Simulation summary

With LC-ωPBE, we obtain for K$_{2}$AgVS$_{4}$ in Fddd, orthorhombic (geometry: r2SCAN-rVV10) a calculated band gap of 7.02 eV. Calculations on CsBi4Te6 in C2/m with r2SCAN+rVV10, corrected for spin-orbit coupling yield a calculated band gap of 0.00 eV. Experimentally, it has a band gap of 0.1 eV (powder, 295 K, infrared diffuse reflectance). Calculations on Ba$_{3}$NiTa$_{2}$O$_{9}$ in P$\bar{3}$m1, trigonal with B3LYP yield a calculated band gap of 5.27 eV. With HSE06, corrected for spin-orbit coupling, we obtain for ZrGeTe$_{4}$ in Cmc2$_{1}$, orthorhombic a calculated band gap of 0.81 eV. Experimentally, it has a band gap of 0.5 eV (photoresponse onset). Calculations on alpha-Bi$_{2}$O$_{3}$ in P2$_{1}$/c, monoclinic (based on the r2SCAN crystal structure) with r2SCANh yield a calculated band gap of 3.39 eV. As measured, it has a band gap of 2.8 eV (α, monoclinic). Calculations on wurtzite CuH with r2SCAN+rVV10 yield a calculated band gap of 0.74 eV. With evGW0, we obtain for Ca$_{2}$Ge in Pnma, orthorhombic (based on the r2SCAN crystal structure) a calculated band gap of 1.04 eV. Calculations on CsSnI3 in Pnma with r2SCAN0 (remark: it relaxed far from the starting structure) yield a calculated band gap of 1.77 eV. Calculations on alamosite (PbSiO$_{3}$) with revPBE yield a calculated band gap of 3.32 eV. With HSEsol, we obtain for Fe$_{2}$Ge$_{3}$ in P$\bar{4}$c2, tetragonal a calculated band gap of 0.12 eV. Calculations on K$_{2}$CuGa$_{3}$Se$_{6}$ in C2/c, monoclinic (geometry: r2SCAN-rVV10) with mTASK yield a calculated band gap of 2.44 eV. With HSE06, we obtain for marcasite CrSb$_{2}$ a calculated band gap of 0.00 eV. Measurements on it find a band gap of 0.07 eV (marcasite).